DFT results

tetragonal K2BaBr4 in I-42d was studied in r2SCAN+rVV10 (remark: without LO-TO splitting), where its highest zone-center phonon frequency equals 141 cm-1.
Within r2SCAN+rVV10, rhombohedral BaSbO3 in R-3 is found to have a formation energy of -2.28 eV/atom.
hexagonal LiB in P63/mmc was studied in r2SCAN+rVV10, where its density equals 1.37 g/cm³, its cohesive energy equals 4.17 eV/atom and its states at Fermi level equals 0.174 per eV per atom.
hexagonal KP4O6Cl in P6/mmm was studied in the Bethe-Salpeter equation (on r2SCAN's bands), where its binding energy of the lowest singlet exciton by the Bethe-Salpeter equation equals 0.841 eV, its height of the first bright exciton above the lowest singlet equals 0.000 meV, its total oscillator strength of the first bright exciton equals 6.47 per nm³, its best-polarised oscillator strength of the first bright exciton equals 9.7 per nm³ and its height of the lowest singlet exciton above the lowest triplet equals 708.6 meV.
NbCuBe in Imma was studied in DFT-r2SCAN, where its formation energy equals -0.10 eV/atom.
Within DFT-r2SCAN, hexagonal Li2O2 in P63/mmc is found to have a static dielectric constant of 8.6.
tetragonal Cs3Te2Cl2 in I4/mmm was studied in r2SCAN+rVV10, where its density equals 4.49 g/cm³, its energy above competing phases equals 47 meV/atom, its cohesive energy equals 3.05 eV/atom and its states at Fermi level equals 0.09 per eV per atom.
MgBCH in Pmn21 was studied in DFT-r2SCAN, where its net magnetic moment equals 0.00 μB/atom.
cubic Li3In in Fm-3m was studied in r2SCAN, at 300 K with vibrations, where its volume at 300 K with vibrations by r2SCAN equals 19.04 Å³ per atom.
Within DFT-r2SCAN, tetragonal AgZnAsO4 in I-4 is found to have a formation energy of -1.22 eV/atom.
trigonal Sn3Se2S4 in P-3m1 was studied in r2SCAN+rVV10, where its shear modulus equals 21.7 GPa and its Young's modulus equals 53.7 GPa.
NaBaP in P-62m was studied in perturbation theory for the dielectric response (r2SCAN), where its electronic permittivity behind the polarons equals 7.31.
Within DFT-r2SCAN, SrBeF4 in Pna21 is found to have a calculated least direct gap of 8.68 eV.
trigonal ScHf4Ti2C in P-3m1 was studied in DFT-r2SCAN, where its calculated band gap equals 0.00 eV.
Within DFT-r2SCAN, monoclinic KBiO2 in C2/c is found to have a density of 6.09 g/cm³, an energy above competing phases of -42 meV/atom and a cohesive energy of 3.70 eV/atom.
orthorhombic HfPdAu2 in Pmmn (element: Au) was studied in PBEsol, harmonic, where its root-mean-square displacement of Au along one axis at 298 K by PBEsol equals 0.072 Å.
Within anisotropic Eliashberg theory in PBEsol, orthorhombic BaPdPbBi in Cmcm is found to have a superconducting temperature by anisotropic Eliashberg theory of 1.8 K.
Within HSE06+D3, InSeCl in R3m is found to have a calculated band gap of 2.45 eV.
monoclinic K2NaBP2 in C2/m was studied in r2SCAN+rVV10, where its change of the mean refractive index with pressure equals 17.32 10⁻³ per GPa, its largest stress-optic coefficient equals 102.2 per TPa, its largest acousto-optic figure of merit for longitudinal sound equals 32.34 10⁻¹⁵ s³/kg and its largest Brillouin figure n⁷p²/ρv equals 1360.2 10⁻⁹ m² s/kg.
In experiments on CsCdBr3 (P63/mmc), the formation enthalpy is -743 kJ/mol (powder, 298.1 K, solution calorimetry). hexagonal CsCdBr3 was studied in r2SCAN+rVV10, where its formation energy equals -1.50 eV/atom.
orthorhombic NaGa(SeO3)2 in Pnma was studied in DFT-r2SCAN, where its formation energy equals -1.37 eV/atom.
Sr2NiZrO6 in R-3 was studied in DFT-r2SCAN, where its net magnetic moment equals 0.00 μB/atom.
Within DFT-r2SCAN, orthorhombic ZnSi2O5 in Cmme is found to have a density of 2.85 g/cm³ and a cohesive energy of 5.78 eV/atom.
Within a relaxation time of 10 fs in r2SCAN with spin-orbit coupling, rhombohedral NdZnPO in R-3m (temperature: 600, doping: 20) is found to have a peak power factor with electrons at 600 K for 10 fs of 47.4 μW/(cm K²) and a peak power factor with holes at 600 K for 10 fs of 21.0 μW/(cm K²).
rhombohedral Bi2CdSnO6 in R3 was studied in r2SCAN with spin-orbit coupling, where its band gap with spin-orbit coupling in r2SCAN equals 2.97 eV.
Within DFT-r2SCAN, rhombohedral CsSbO3 in R-3 is found to have a net magnetic moment of 0.00 μB/atom.
monoclinic Sr2H2IBr in P21/m was studied in DFT-r2SCAN, where its electronic permittivity by r2SCAN equals 3.90.
Within DFT-r2SCAN, hexagonal NbReSi in P-62m is found to have a width of the hyperbolic range of photon energy of 0.00 eV, a chroma C* of 4, a lightness L* of 79, a redness a* of -4, a yellowness b* of 1 and a least plasma energy over polarisations of 2.14 eV.
Within DD-r2SCANH with spin-orbit coupling, monoclinic TlC2O2 in C2/m is found to have a calculated band gap of 4.05 eV.
Li5AuN2 in P-3m1 was studied in DFT-PBEsol, where its volume equals 11.2 Å³/atom.
orthorhombic LiCoF4 in Cmmm was studied in DFT-PBEsol, where its density equals 3.83 g/cm³.
Within DFT-r2SCAN, trigonal Mg7HgTa4O18 in P3 is found to have a volume of 11.1 Å³/atom.